Computed values

[PBEsol] ScIn3N4 (Pm-3m, cubic): theoretical smallest direct gap = 0.747 eV
[PBE0] Ti2N2O (Cmc21, orthorhombic), -1% biaxial strain in the (100) plane: theoretical smallest direct gap = 4.101 eV
[GW (G₀W₀@PBE)] Cd3ZnS4 (P-43m, cubic), at 6 GPa: theoretical smallest direct gap = 2.379 eV
[HSE06@PBE] KSn3P3 (Pnma): theoretical smallest direct gap = 1.632 eV
[HSE06@PBE] MgZn2O3 (Cmc21, orthorhombic), +1.6% uniaxial strain along [010]: theoretical smallest direct gap = 3.043 eV; vs expt.: MgZn2O3 (alloy, P63mc): band gap 3.99 eV (film, optical transmission)
[revPBE+SOC] rock-salt lithium chloride (Fm-3m, cubic): theoretical smallest direct gap = 6.715 eV; vs expt.: band gap 9.4 eV
[HSE06] SnGeBi4Te8, sheet: theoretical smallest direct gap = 1.258 eV
[rev-vdW-DF2] Zn3SeTe2 (Imm2, orthorhombic): theoretical smallest direct gap = 1.003 eV
[RPBE] SnMgSeTe (P3m1, trigonal), on the lattice of PbMgSeTe: theoretical smallest direct gap = 1.546 eV
[GW (G₀W₀@PBE)] InScAsCl (R3m, rhombohedral): theoretical smallest direct gap = 2.413 eV
[HSE06@PBE] Hf3ZrO8 (P-4m2, tetragonal), +2% biaxial strain in the (100) plane, other dimensions held: theoretical smallest direct gap = 6.358 eV
[HSE06] TlGaSe2 (I4/mcm): theoretical smallest direct gap = 0.696 eV
[PBEsol] MoSeTe, isolated sheet: theoretical smallest direct gap = 1.399 eV
[PBEsol] titanium orthosilicate (F-43m, cubic): theoretical smallest direct gap = 4.326 eV
[GW (G₀W₀@PBE)] lithium tetrafluoroaluminate (P-43m, cubic): theoretical smallest direct gap = 11.94 eV
[PBE] tetragonal PTO (P4mm, tetragonal), +0.5% biaxial strain in the (001) plane: theoretical smallest direct gap = 2.922 eV
[PBE] GeTiO4 (Cmmm, orthorhombic): theoretical smallest direct gap = 1.196 eV
[HSE06@PBE] La2YLuO6 (P3m1), +1% uniaxial strain along [0001], other dimensions held: theoretical smallest direct gap = 6.037 eV
[HSE06] AlCl3 (C2/m), +2% biaxial strain in the (001) plane: theoretical smallest direct gap = 6.667 eV
[GLLB-SC] MgCaO2 (R-3m), +2% biaxial strain in the (11-20) plane: theoretical smallest direct gap = 7.781 eV
[r2SCAN+rVV10] Sc4InAl2GaN8 (P2/m, monoclinic), +2% uniaxial strain along [010]: theoretical smallest direct gap = 1.250 eV
[GLLB-SC] HZO (Cmmm, orthorhombic), +1% uniaxial strain along [100]: theoretical smallest direct gap = 6.637 eV
[optB88-vdW] Sc2Se2Te (R3m, rhombohedral): theoretical smallest direct gap = 1.106 eV
[PBE0@PBE] ZnP4 (P41212), +1.2% uniaxial strain along [100]: theoretical smallest direct gap = 1.998 eV